First-principles data

Q: What does rev-vdW-DF2 give for Pt in place of one Si atom 3.0 Å below the Si-terminated NiSi2(111) surface (remark: this method missed its lab check on pure metals)?
A: The E_f(Pt_Si) with respect to solid Pt and Si is -0.42 eV and the segregation energy ΔE_seg referenced to a like site 4.6 Å beneath the surface (negative values favour this site) is 0.23 eV.

Task: estimate the r2SCAN ΔSCF on r2SCAN+rVV10 geometries result for an F atom (in CF; bonded to C) of reacted CF2 (split into CF (on Al and O) and F (on Al)) on pristine (0001) facet of α-phase Al₂O₃ (coverage 0.73 per nm²) (remark: not checked against measurements; other products may be lower).
Answer: F 1s core-electron binding energy shift (ΔCEBE) relative to F bound to C in an isolated CF₂ molecule -2.82 eV, initial-state F 1s chemical shift referenced to C-bonded F in the free CF₂ molecule -0.92 eV and screening contribution to the F 1s binding energy shift with respect to F bound to C in gaseous CF₂ -1.90 eV

Q: What does LAK on r2SCAN geometries give for an O atom (bonded to 1 In and 2 Ga at 1.86 to 2.16 Å) in amorphous InGaZnO4 (defect-free, quenched sample 6) (remark: such values missed their lab check; a learned potential made the glass)?
A: The ¹⁷O quadrupole coupling constant (C_Q) is 5.43 MHz.

Q: What does GGA-PBEsol give for C15b Laves phase Cu₄MgSn (r2SCAN structure)?
A: The ρλ at constant λ is 22.1 ×10⁻¹⁶ Ω m².

Q: What does r²SCAN give for NiSnY (#62) (axes b < a < c)?
A: The lattice parameter a is 7.149 Å, the b lattice parameter is 4.449 Å and the lattice parameter c is 7.641 Å.
As measured, it has a = 7.135, b = 4.448, c = 7.675 Å (diffraction, on the paper's own axes).

Q: What does r2SCAN+rVV10 give for a single Mo adatom on Co(0001) under 1.5% of biaxial tension (remark: not checked against measurements; functionals disagree on its spin)?
A: The adatom migration barrier for hopping in the most favourable direction is 0.259 eV.

Q: What does rev-vdW-DF2 give for the splitting of adsorbed N₂ into 2 adsorbed nitrogen atoms on the molybdenum (110) surface carrying 12.5 NH species per square nanometer (1.12 nm² cell) (remark: this method missed its lab check on clean surfaces' barriers; the layer rearranges into a higher form than its reference, and a lower one may exist)?
A: The energy barrier for the surface reaction from the adsorbed initial state is 1.10 eV, the reverse activation energy relative to the separately adsorbed products is 2.94 eV, the transition-state level on the energy profile, with the gas-phase reactant as zero is 0.51 eV and the difference in gas-referenced transition-state energy between the covered and clean surfaces (covered − clean) is 1.50 eV.

Q: What does r2SCAN+rVV10 give for one Hf atom on a freestanding ML h-BN membrane with a single B-site vacancy (V_B) (where it lands)?
A: The Bader charge on the Hf atom is 1.70 e, the Hirshfeld moment on Hf is 0.90 μB, the total spin magnetic moment is 1 μB and the distance of closest approach between Hf and N atoms is 1.97 Å.

Q: What does LAK on r2SCAN geometries give for an O vacancy holding one H (charge 0; as H on metal; the missing O was bonded to 1 In and 2 Ga; nearest metals Ga at 1.9 Å, In at 2.1 Å, Ga at 2.6 Å, Zn at 2.7 Å and In at 3.3 Å) in amorphous indium gallium zinc oxide with an atomic ratio of In:Ga:Zn = 1:2:1 (remark: not checked against measurements; a learned potential made the glass; this form is never the stable one in HSE06)?
A: The standard deviation σ of the entire In, Ga and H hyperfine pattern in ESR is 218.8 mT, the second-moment width √M2 of the full In, Ga and H ESR hyperfine envelope omitting the nucleus with the largest share of M2 is 25.1 mT and the spin delocalization (participation ratio, fraction of the ~170-atom cell) is 0.044.

Q: What does transition-state theory on HSE06-D3(BJ)//r2SCAN+rVV10 give for benzenethiol adsorbed on OH-terminated amorphous SiO₂ (4.1 OH nm⁻²) (1.45 nm² cell, gas at 10 Pa) (remark: not checked against measurements; one patch of a glass that a learned potential made; the slab has a lower form)?
A: The log₁₀ of the equilibrium fractional surface coverage of the undissociated molecule at 250 °C, reactions excluded is -3.5.

Task: estimate the CCSD(T)//ωB97X-D3(BJ) result for ion-pair dissociation of gaseous CrCl into Cr⁺ and Cl⁻ by electron impact (remark: not checked against measurements).
Answer: thermodynamic threshold energy at 0 K 7.14 eV

Task: estimate the r2SCAN+rVV10 result for Lu-doped tetragonal (P42/nmc) Hf₀.₅Zr₀.₅O₂ with Lu on 18.8% of cation sites and compensating vacancies on 4.69% of O sites (stress-free, one quasi-random Hf13Zr13Lu6O61 cell) (remark: nearer to cubic than to tetragonal).
Answer: average Bader charge per Lu atom 2.23 e, average Bader charge per Hf atom 2.73 e, average Bader charge per Zr atom 2.69 e and average Bader charge per O atom -1.37 e

Task: estimate the r²SCAN result for wurtzite Al0.75Sc0.25N with Zr on 6.25% of the cation sites and compensating vacancies on 2.08% of the cation sites ((0001) film at 0% biaxial strain, one quasi-random Al32Sc12Zr3N48 cell) (remark: not checked against measurements).
Answer: longitudinal wave velocity along the c axis at constant electric displacement 8.77 km/s

Task: estimate the harmonic transition-state theory on r2SCAN+rVV10//rev-vdW-DF2 result for the surface reaction of acac ligands with adsorbed CH₃OH to adsorbed Hacac and CH₃O on Ru(0001) (Hacac: acetylacetone (enol), acac: acetylacetonate) (remark: the same calculation in rev-vdW-DF2 missed its lab check on barriers).
Answer: log10 of the forward rate constant in s⁻¹ at 200 °C, per site at unit coverages 11.7, log10 of the forward rate constant in s⁻¹ at 300 °C, per site at unit coverages 11.7, log10 of the forward rate constant in s⁻¹ at 400 °C, per site at unit coverages 11.8 and log10 kb (s⁻¹ per site, unit coverages) at 300 °C 11.4

Task: estimate the transition-state theory on HSE06-D3(BJ)//r2SCAN+rVV10 result for butanethiol adsorbed on β-Si₃N₄(0001) with 6.0 × 10¹⁴ cm⁻² OH and 6.0 × 10¹⁴ cm⁻² NH (1.50 nm² cell) (remark: not checked against measurements; the slab has a lower form).
Answer: Arrhenius activation energy for molecular desorption (250 °C) 0.53 eV, log10 of the rate coefficient for molecular desorption in s⁻¹ at 150 °C 10.7, log10 of the rate coefficient for molecular desorption in s⁻¹ at 250 °C 11.9 and log10 of the rate coefficient for molecular desorption in s⁻¹ at 350 °C 12.7

Q: What does r²SCAN give for the Σ13 (431)[-111] symmetric tilt grain boundary in fcc Ir?
A: The distance from the centre of the largest interstitial void to the nearest atomic nucleus is 2.25 Å.